PrOBr (P4/nmm): theory against experiment

Lattice constant c: calculated: DFT-PBEsol 8.003 Å; DFT-PBE 9.01 Å | experiment: 7.487 Å; 7.467 Å (single crystal, 293 K, single-crystal X-ray diffraction)
Volume: calculated: DFT-PBEsol 20.62 Å³/atom; DFT (r2SCAN) 21.62 Å³/atom; DFT-PBE 23.74 Å³/atom; PET-OMat-S (machine-learned potential) 24.2 Å³/atom; r2SCAN+rVV10 20.71 Å³/atom | experiment: 20.59 Å³/atom (293 K, diffraction)
Lattice constant a: calculated: DFT-PBEsol 3.932 Å; DFT-PBE 3.976 Å | experiment: 4.071 Å; 4.067 Å (single crystal, 293 K, single-crystal X-ray diffraction)